Calculated properties

Within PBEsol, RuScNa2O6 (I4/mmm) is found to have an average volume per atom of 12.0 A^3/atom. Ag3VSSe3 (R3m) was studied in r2SCAN, where its average volume per atom equals 28.5 A^3/atom. SnY4N5 (I4/m) was studied in r2SCAN, where its average volume per atom equals 14.6 A^3/atom. Lu3O (P6_3/mcm) (-0.8% biaxial strain in the (10-10) plane) was studied in HSE06, where its average volume per atom equals 21.9 A^3/atom. Within PBEsol, fcc elemental gallium is found to have an average volume per atom of 17.7 A^3/atom. Measurements on Ga (Cmcm) find a volume of 18.68 Å³/atom (257 K, diffraction). ZnCd2Se2Te (I-4m2) was studied in SevenNet-0 (machine-learned potential), where its average volume per atom equals 29.6 A^3/atom. Within MACE-MPA-0 (machine-learned potential), MnAu2Ag6 (P-1) is found to have an average volume per atom of 17.7 A^3/atom. RhCaSe3 (Cmcm) was studied in PBEsol, where its average volume per atom equals 20.2 A^3/atom. NiPd2Sc (P4/mmm) (no spin) was studied in PBEsol, where its average volume per atom equals 14.3 A^3/atom. keatite (SiO2) (P43212) (-4.5% uniaxial strain along [110]) was studied in Vashishta (force field), where its average volume per atom equals 13.4 A^3/atom. Experiment gives unstrained SiO2 (P43212) a volume of 13.22 Å³/atom (293 K, diffraction). Within PET-OMAD-S (machine-learned potential), In3Zr5 (Cmmm) is found to have an average volume per atom of 21.4 A^3/atom. Within PBEsol, AgAlTe2 (I-42d) (-3% biaxial strain in the (100) plane) is found to have an average volume per atom of 29.1 A^3/atom. Experiment gives unstrained AgAlTe2 (I-42d) a volume of 29.31 Å³/atom (diffraction). Co5IrSc6 (Cmmm) (+3% uniaxial strain along [001]) was studied in SevenNet-0 (machine-learned potential), where its average volume per atom equals 15.7 A^3/atom. Within PET-OMAD-S (machine-learned potential), In8Y3Ca (R3m) is found to have an average volume per atom of 24.6 A^3/atom. YLuLa2O6 (P-3m1) was studied in MACE-MPA-0 (machine-learned potential), where its average volume per atom equals 17.1 A^3/atom. Within r2SCAN, Ga2Ag2ScSr (P-3m1) (+2.25% uniaxial strain along [0001]) is found to have an average volume per atom of 22.5 A^3/atom. Ge3Si2C (Cm) (-2% biaxial strain in the (001) plane) was studied in PBEsol, where its average volume per atom equals 17.1 A^3/atom. ZrPt2Si3 (I4/mmm) was studied in optPBE-vdW, where its average volume per atom equals 16.9 A^3/atom. Within PET-OMat-S (machine-learned potential), Bi3Ca7O2 (I4/mmm) is found to have an average volume per atom of 25.7 A^3/atom. C4O6 (P2_1/c) was studied in r²SCAN+D3(BJ), where its average volume per atom equals 10.9 A^3/atom. Ti2Pb2O5 (P4/mmm) was studied in vdW-DF3-opt2, where its average volume per atom equals 13.8 A^3/atom. Within HSE06, NaAlSiS4 (I-4) is found to have an average volume per atom of 23.7 A^3/atom. Li3Ni2Au4 (C2/m) was studied in PBEsol, where its average volume per atom equals 14.0 A^3/atom. Ag4CuCo3 (P4/mmm) was studied in PBEsol, where its average volume per atom equals 13.8 A^3/atom. Within PBE+U, PbCo2F10 (C2) is found to have an average volume per atom of 14.9 A^3/atom. Within HSE06, Y2Mg (I4/mmm) (+0.75% biaxial strain in the (100) plane) is found to have an average volume per atom of 30.1 A^3/atom. Within HSE06, NaBi2TaO6 (R3) (R3 order with 50% unlike pairs) is found to have an average volume per atom of 14.3 A^3/atom. Al2PtRh (Fm-3m) was studied in HSE06, where its average volume per atom equals 13.7 A^3/atom. Within SevenNet-0 (machine-learned potential), Heusler Co2MnSb is found to have an average volume per atom of 13.6 A^3/atom. Within r2SCAN, ScInO3 (P2/m) is found to have an average volume per atom of 19.9 A^3/atom. Sn3TiS8 (R-3m) (-2% biaxial strain in the (11-20) plane) was studied in PBEsol, where its average volume per atom equals 21.6 A^3/atom. NiV (P4/mmm) was studied in PET-OMat-S (machine-learned potential), where its average volume per atom equals 11.9 A^3/atom.